Simulation summary

Calculations on In substituting for Si (next to 1 Ge, 4 Si and 5 W) in W3GeSi5 (Fmm2) (6.67% In) with r2SCAN meta-GGA (remark: doubtful) yield a density of states within about 0.4 eV of the Fermi energy of 0.167 states/eV per atom.
With PET-OMat-S (machine-learned potential), we obtain for a neutral missing antimony atom in orthorhombic ScPdSb (Imm2) (24-atom supercell, +0.75% in-plane biaxial strain, (110)-oriented in the ordered crystal's frame, pure-element reservoirs) an E_form of 3.81 eV.
With DFT (PBE), we obtain for rhombohedral Ba3W2O9 (R-3c) (remark: doubtful: it includes the strain energy of another functional's geometry) an E_form of -2.71 eV/atom.
With PET-MAD-S 1.6+D3(BJ) (machine-learned potential), we obtain for the (010) surface of Sr3P4 (Fdd2) (12.9 Å film) a surface energy γ of 0.73 J m⁻².
Calculations on the (010) surface plane of orthorhombic PtNiGe2 (Pmn21) (11.2 Å slab) with RPBE yield a workfunction of 4.38 eV.
With r2SCAN meta-GGA, we obtain for the (100) surface of Zr3Ta2C5 (R-3m) (5.6 Å film) a density of states within about 0.2 eV of the Fermi energy of 0.803 states/eV per atom.
Calculations on a neutral missing zinc atom in orthorhombic Mg3ZnS3O (Amm2) (32-atom supercell) with DFT (PBEsol) yield a total magnetization of the cell of 0.002 μB and a largest single-site spin moment (m_max) of 0.000 μB.
Calculations on the (110) surface plane of orthorhombic NiRhCuAl (Pmm2) (4.3 Å slab) with MACE-MPA-0 (machine-learned potential) yield a surface energy γ of 1.30 J m⁻².
With DFT (PBE), we obtain for PdNiGeSi (Pmn21) a cell volume per atom of 14.5 Å³/atom.
Experiment gives the (110) surface of Cu (Fm-3m) a work function of 4.48 eV (single crystal, (110) face, photoelectric yield). With PBE+D3(BJ), we obtain for the (110) surface plane of cubic Cu (Fm-3m) (13.9 Å slab) a workfunction of 4.34 eV.
Calculations on rhombohedral In5PAs2Sb2 (R3m) with PET-MAD-S 1.6 (machine-learned potential) (remark: without LO-TO splitting) yield a highest optical phonon frequency at Γ of 313 cm^-1.
With PBE0@PBE, we obtain for the (010) surface of Si2GeN4 (P21/m) (4.4 Å film) an electron affinity (EA) of 4.42 eV.